{"formula": "TiCrBr2Cl4", "case": "atomically thin sheet", "xc": "GGA-PBE", "remark": "doubtful: it includes the strain energy of another functional's geometry", "formation energy per atom [eV atom⁻¹]": -1.31}
{"formula": "mercury iridium oxide (HgIrO3)", "sg": "Cmcm, orthorhombic", "xc": "r²SCAN", "remark": "doubtful: it includes the strain energy of another functional's geometry", "formation energy per atom [eV atom⁻¹]": -0.54}
{"formula": "sodium copper iodide (Na3CuI4)", "sg": "P-43m, cubic", "xc": "GGA-PBEsol", "formation energy per atom [eV atom⁻¹]": -1.04}
{"formula": "indium aluminum oxide (InAlO3)", "sg": "R3c, rhombohedral", "xc": "LDA", "formation energy per atom [eV atom⁻¹]": -2.67}
{"formula": "HfZrTi2Nb2N6", "sg": "C2", "xc": "r²SCAN", "formation energy per atom [eV atom⁻¹]": -1.71}
{"formula": "GeSi4C", "sg": "Cm, monoclinic", "xc": "LDA", "remark": "doubtful: it includes the strain energy of another functional's geometry", "formation energy per atom [eV atom⁻¹]": 0.20}
{"formula": "ordered In0.5Ga0.5Se", "sg": "P63mc, hexagonal", "case": "atomically thin sheet, 1L nanosheet", "xc": "LDA", "formation energy per atom [eV atom⁻¹]": -0.46}
{"formula": "ruthenium cobalt silicide (RuCoSi)", "sg": "P-62m, hexagonal", "xc": "GGA-PBEsol", "formation energy per atom [eV atom⁻¹]": -0.32}
{"formula": "rhombohedral LaAlO3", "sg": "R-3c", "xc": "MACE-MPA-0+D3(BJ) (machine-learned potential)", "formation energy per atom [eV atom⁻¹]": -3.58, "expt.": "formation enthalpy -3588 kJ/mol for La2Al2O6 (298 K)"}
{"formula": "A15 Nb3Al", "sg": "Pm-3n", "xc": "PET-MAD-S 1.6 (machine-learned potential)", "formation energy per atom [eV atom⁻¹]": -0.23, "expt.": "formation enthalpy -77 kJ/mol (powder, 298 K, Knudsen effusion vapour pressure)"}
{"formula": "ScGe2SbS5", "sg": "P3m1", "case": "sheet, 1 layer", "xc": "r²SCAN", "remark": "doubtful: it includes the strain energy of another functional's geometry", "formation energy per atom [eV atom⁻¹]": -0.71}
{"formula": "Hf2CN", "sg": "Pmmn, orthorhombic", "xc": "MACE-MPA-0 (machine-learned potential)", "formation energy per atom [eV atom⁻¹]": -1.49}
{"formula": "GeSi2N4", "sg": "I-42d", "xc": "r²SCAN", "remark": "doubtful: it includes the strain energy of another functional's geometry", "formation energy per atom [eV atom⁻¹]": -0.86}
{"formula": "MoSeTe", "sg": "Pm, monoclinic", "xc": "r²SCAN+D3(BJ)", "formation energy per atom [eV atom⁻¹]": -0.46}
{"formula": "ordered In0.5Ga0.5", "sg": "Pm-3m, cubic", "xc": "GGA-PBEsol", "formation energy per atom [eV atom⁻¹]": 0.05}
{"formula": "Ga3PAsSb", "sg": "P3m1, trigonal", "xc": "PET-OMat-S (machine-learned potential)", "formation energy per atom [eV atom⁻¹]": -0.24}
{"formula": "ordered Na5InSe3.5S0.5", "sg": "Pm, monoclinic", "xc": "GGA-PBEsol", "formation energy per atom [eV atom⁻¹]": -0.97}
{"formula": "LiSrAl3P4", "sg": "P-43m", "xc": "GGA-PBEsol", "formation energy per atom [eV atom⁻¹]": -0.53}
{"formula": "VW2CN2", "sg": "Amm2, orthorhombic", "xc": "GGA-PBEsol", "formation energy per atom [eV atom⁻¹]": -0.56}
{"formula": "hafnium tungsten nitride (HfWN2)", "sg": "P-6m2, hexagonal", "xc": "GGA-PBEsol", "formation energy per atom [eV atom⁻¹]": -1.12}
{"formula": "ordered Sc0.5Al0.5N", "sg": "Pmm2, orthorhombic", "xc": "SevenNet-l3i5 (machine-learned potential)", "formation energy per atom [eV atom⁻¹]": -1.49}
{"formula": "ordered ZnS0.5Se0.5", "sg": "Pmc21, orthorhombic", "xc": "GGA-PBEsol", "formation energy per atom [eV atom⁻¹]": -0.73}
{"formula": "CuGaAsCl", "sg": "Cc, monoclinic", "xc": "GGA-PBE", "formation energy per atom [eV atom⁻¹]": -0.31}
{"formula": "K2Sn2CTe", "sg": "P3m1", "xc": "optB86b-vdW", "remark": "doubtful: it includes the strain energy of another functional's geometry", "formation energy per atom [eV atom⁻¹]": 0.20}
{"formula": "hafnium tungsten oxide (HfWO5)", "sg": "Pmm2, orthorhombic", "xc": "GGA-PBEsol", "formation energy per atom [eV atom⁻¹]": -2.66}
{"formula": "CdZn4Se5", "sg": "I-4m2", "xc": "optB88-vdW", "formation energy per atom [eV atom⁻¹]": -0.70}
{"formula": "Hf2TiGeO8", "sg": "P2", "xc": "MACE-MPA-0 (machine-learned potential)", "formation energy per atom [eV atom⁻¹]": -3.07}
{"formula": "lithium hafnium oxide (Li8HfO6)", "sg": "R-3, rhombohedral", "xc": "GGA-PBE", "formation energy per atom [eV atom⁻¹]": -2.27}
{"formula": "TiCrBr3Cl3", "case": "atomically thin sheet", "xc": "PET-OMat-S (machine-learned potential)", "formation energy per atom [eV atom⁻¹]": -1.37}
{"formula": "GeGaSbTe4", "sg": "R3m, rhombohedral", "xc": "LDA", "remark": "doubtful: it includes the strain energy of another functional's geometry", "formation energy per atom [eV atom⁻¹]": -0.12}
{"formula": "ordered Al0.5Ga0.5Cl3", "sg": "C2, monoclinic", "xc": "PBE+D3(BJ)", "formation energy per atom [eV atom⁻¹]": -1.42}
{"formula": "intermetallic Ta4RuNi", "sg": "I422, tetragonal", "xc": "GGA-PBE", "formation energy per atom [eV atom⁻¹]": -0.20}